Simulation summary

[HSE06+D3] HfOI2 (space group R3m), at 1 GPa: cell length a = 3.670 Å, length of lattice vector c = 23.77 Å, density = 8.054 g/cc, average nearest-neighbor distance = 2.595 Å, shortest O–X distance (X in the first shell) = 2.119 Å, first-shell O bond distance (max.) = 2.119 Å
[hybrid DFT (HSE06)] MgAl2GeN4 (space group I-42m): cell length a = 4.496 Å, length of lattice vector c = 8.698 Å, density = 3.909 g/cc, average nearest-neighbor distance = 1.895 Å
[DFT (r2SCAN)] ScCuPb (space group P-62m): cell length a = 6.881 Å, length of lattice vector c = 4.378 Å, density = 8.761 g/cc, average nearest-neighbor distance = 2.794 Å, shortest Pb–X distance (X in the first shell) = 2.701 Å, first-shell Pb bond distance (max.) = 2.976 Å
[DFT (r2SCAN)] Rb3K2AgSb2 (space group R-3m): cell length a = 6.099 Å, length of lattice vector c = 29.30 Å, density = 3.621 g/cc, average nearest-neighbor distance = 3.295 Å
[DFT (r2SCAN)] HfTi3Co2Au2 (space group Cm), at 5 GPa: cell length a = 10.75 Å, lattice constant b = 8.454 Å, length of lattice vector c = 6.089 Å, density = 11.29 g/cc, average nearest-neighbor distance = 2.460 Å, shortest Au–X distance (X in the first shell) = 2.685 Å
[DFT (r2SCAN)] Zr5Ni4Al (space group P4/m): cell length a = 7.169 Å, length of lattice vector c = 3.306 Å, density = 7.016 g/cc, average nearest-neighbor distance = 2.653 Å, shortest Ni–X distance (X in the first shell) = 2.581 Å, first-shell Ni bond distance (max.) = 2.869 Å
[r2SCAN+rVV10] WOBr2I2 (space group P-1): cell length a = 3.785 Å, lattice constant b = 6.883 Å, length of lattice vector c = 7.090 Å, density = 5.964 g/cc, average nearest-neighbor distance = 2.352 Å
[DFT (PBEsol)] CoFe5 (space group Amm2), +2.4% uniaxial strain along [100] (remark: doubtful): cell length a = 3.958 Å, lattice constant b = 2.411 Å, length of lattice vector c = 12.66 Å, density = 9.294 g/cc, average nearest-neighbor distance = 2.411 Å, shortest Co–X distance (X in the first shell) = 2.411 Å
[r2SCAN+D3(BJ)] NbPt2S4Se2 (space group C2/m), at 3 GPa: cell length a = 17.99 Å, lattice constant b = 3.541 Å, length of lattice vector c = 5.384 Å, density = 7.453 g/cc, average nearest-neighbor distance = 2.421 Å, shortest Pt–X distance (X in the first shell) = 2.364 Å
[DFT (r2SCAN)] titanium monosulphide (space group P-6m2), at 4 GPa: cell length a = 3.235 Å, length of lattice vector c = 3.197 Å, density = 4.581 g/cc, average nearest-neighbor distance = 2.458 Å, shortest S–X distance (X in the first shell) = 2.458 Å, first-shell S bond distance (max.) = 2.458 Å [expt.: TiS (P-6m2) at ambient pressure: a = 3.287, c = 3.21 Å (powder); TiS (P63/mmc) at ambient pressure: density = 4.46 g/cm³]
[DFT (PBEsol)] WNi7 (space group Fm-3m), +0.8% uniaxial strain along [111]: cell length a = 7.067 Å, density = 11.19 g/cc, average nearest-neighbor distance = 2.490 Å, shortest W–X distance (X in the first shell) = 2.490 Å, first-shell W bond distance (max.) = 2.507 Å, mean strain normal to the load axis = -0.192 %
[DFT (r2SCAN)] Ti3Ru3IrPt2Sn3 (space group Imm2), +2.25% uniaxial strain along [100]: cell length a = 4.248 Å, lattice constant b = 12.30 Å, length of lattice vector c = 7.300 Å, density = 12.06 g/cc, average nearest-neighbor distance = 2.722 Å, shortest Ti–X distance (X in the first shell) = 2.698 Å
[DFT (r2SCAN)] Cu2ZnSiSe4 (space group Pmn21): cell length a = 7.742 Å, lattice constant b = 6.771 Å, length of lattice vector c = 6.452 Å, density = 5.268 g/cc, average nearest-neighbor distance = 2.341 Å [expt.: a = 7.83, b = 6.737, c = 6.449 Å (295 K, X-ray powder diffraction, on the paper's own axes), density = 5.22 g/cm³ (orthorhombic wurtz-stannite, observed)]
[hybrid DFT (HSE06)] TiSn3S7Se (space group R3m), +1% uniaxial strain along [0001]: cell length a = 7.423 Å, length of lattice vector c = 17.59 Å, density = 4.200 g/cc, average nearest-neighbor distance = 2.511 Å, shortest Sn–X distance (X in the first shell) = 2.559 Å, first-shell Sn bond distance (max.) = 2.666 Å
[HSE06+D3] perfluoromethane phase II, at 1.5 GPa (remark: doubtful: two programs disagree under rVV10): cell length a = 8.219 Å, lattice constant b = 4.092 Å, length of lattice vector c = 7.954 Å, ΔV/V0 = -12.73 % [expt.: CF4 (C2/c): a = 8.435, b = 4.32, c = 8.48 Å (diffraction, on the paper's own axes)]
[r2SCAN+D3(BJ)] C6H12AgN2O8 (space group P-1), at 2 GPa: cell length a = 4.534 Å, lattice constant b = 6.226 Å, length of lattice vector c = 8.974 Å, density = 2.407 g/cc, average nearest-neighbor distance = 1.157 Å, shortest H–X distance (X in the first shell) = 0.978 Å
[DFT (PBEsol)] Co2NiAl3 (space group P4/mmm): cell length a = 2.812 Å, length of lattice vector c = 8.674 Å, density = 6.236 g/cc, average nearest-neighbor distance = 2.452 Å
[DFT (r2SCAN)] EuGe2-type barium silicide: cell length a = 4.053 Å, length of lattice vector c = 5.376 Å, density = 4.201 g/cc, average nearest-neighbor distance = 2.730 Å, shortest Si–X distance (X in the first shell) = 2.438 Å, first-shell Si bond distance (max.) = 2.438 Å [expt.: a = 4.061, c = 5.293 Å (polycrystal, powder XRD), density = 4.26 g/cm³ (high-pressure form, EuGe2 type)]
[DFT (r2SCAN)] KNaTl2Cl8 (space group I-4): cell length a = 6.768 Å, length of lattice vector c = 14.97 Å, density = 3.654 g/cc, average nearest-neighbor distance = 2.561 Å, shortest K–X distance (X in the first shell) = 3.103 Å, first-shell K bond distance (max.) = 3.241 Å
[DFT (r2SCAN)] La5Sn2O12 (space group C2/m): cell length a = 13.10 Å, lattice constant b = 6.215 Å, length of lattice vector c = 7.754 Å, density = 6.187 g/cc, average nearest-neighbor distance = 2.237 Å, lattice angle β of the conventional cell = 107.1 °
[DFT (r2SCAN)] Sr2Rh2GeSi (space group P4mm), -3% biaxial strain in the (001) plane: cell length a = 3.985 Å, length of lattice vector c = 9.255 Å, density = 5.442 g/cc, average nearest-neighbor distance = 2.644 Å, shortest Rh–X distance (X in the first shell) = 2.337 Å, first-shell Rh bond distance (max.) = 2.439 Å
[DFT (r2SCAN)] Hf2Zr6ON (space group Fm-3m): cell length a = 9.083 Å, density = 8.281 g/cc, average nearest-neighbor distance = 2.451 Å, shortest N–X distance (X in the first shell) = 2.257 Å, first-shell N bond distance (max.) = 2.257 Å
[hybrid DFT (HSE06)] YbFCl (space group P4/nmm) (remark: doubtful: two programs disagree under PBEsol): cell length a = 3.768 Å, length of lattice vector c = 6.843 Å, density = 7.778 g/cc, average nearest-neighbor distance = 2.483 Å, shortest F–X distance (X in the first shell) = 2.281 Å, first-shell F bond distance (max.) = 2.281 Å [expt.: a = 3.94, c = 6.825 Å (PbFCl type (matlockite))]
[DFT (r2SCAN)] CdHg3Zn3Te7 (space group R3m), +2.4% biaxial strain in the (0001) plane: cell length a = 4.610 Å, length of lattice vector c = 76.37 Å, density = 6.392 g/cc, average nearest-neighbor distance = 2.743 Å, shortest Cd–X distance (X in the first shell) = 2.827 Å, first-shell Cd bond distance (max.) = 2.833 Å
[DFT (r2SCAN)] RuCoSi4 (space group R-3m), at 15 GPa: cell length a = 3.685 Å, length of lattice vector c = 39.07 Å, density = 5.904 g/cc, average nearest-neighbor distance = 2.279 Å, shortest Si–X distance (X in the first shell) = 2.195 Å, first-shell Si bond distance (max.) = 2.617 Å
[r2SCAN+D3(BJ)] C10H12N2 (space group Cc), at 2 GPa: cell length a = 4.656 Å, length of lattice vector c = 9.748 Å, density = 1.424 g/cc, average nearest-neighbor distance = 1.126 Å, shortest H–X distance (X in the first shell) = 1.041 Å, first-shell H bond distance (max.) = 1.096 Å [expt.: C10H12N2 (Cc): a = 5.113, b = 16.402, c = 10.171 Å (single crystal, 100 K, single-crystal X-ray diffraction, on the paper's own axes)]
[DFT (r2SCAN)] SrCaY4O8 (space group Amm2), +1.2% biaxial strain in the (001) plane: cell length a = 11.13 Å, lattice constant b = 3.373 Å, length of lattice vector c = 10.98 Å, density = 4.922 g/cc, average nearest-neighbor distance = 2.275 Å, shortest Ca–X distance (X in the first shell) = 2.314 Å
[DFT (PBEsol)] Fe2Co3Pt (space group P-3m1), -1.2% uniaxial strain along [0001]: cell length a = 4.016 Å, length of lattice vector c = 4.951 Å, density = 11.61 g/cc, average nearest-neighbor distance = 2.394 Å, shortest Co–X distance (X in the first shell) = 2.353 Å, first-shell Co bond distance (max.) = 2.709 Å
[hybrid DFT (HSE06)] Ag4Cd2SiGeS8 (space group Pm), +2% biaxial strain in the (001) plane: cell length a = 6.766 Å, lattice constant b = 7.920 Å, length of lattice vector c = 6.946 Å, density = 4.521 g/cc, average nearest-neighbor distance = 2.322 Å, shortest Si–X distance (X in the first shell) = 2.129 Å
[DFT (r2SCAN)] Ti5Pt3 (space group P-4m2): cell length a = 4.966 Å, length of lattice vector c = 5.067 Å, density = 10.96 g/cc, average nearest-neighbor distance = 2.539 Å
[DFT (PBEsol)] Li7Nb12O24 (space group P-1): cell length a = 5.057 Å, lattice constant b = 8.771 Å, length of lattice vector c = 10.83 Å, density = 5.547 g/cc, average nearest-neighbor distance = 2.082 Å
[DFT (r2SCAN)] In3Ga4SbAs6 (space group R3m), +2% biaxial strain in the (0001) plane: cell length a = 4.275 Å, length of lattice vector c = 71.29 Å, density = 5.273 g/cc, average nearest-neighbor distance = 2.522 Å, shortest Sb–X distance (X in the first shell) = 2.632 Å, first-shell Sb bond distance (max.) = 2.829 Å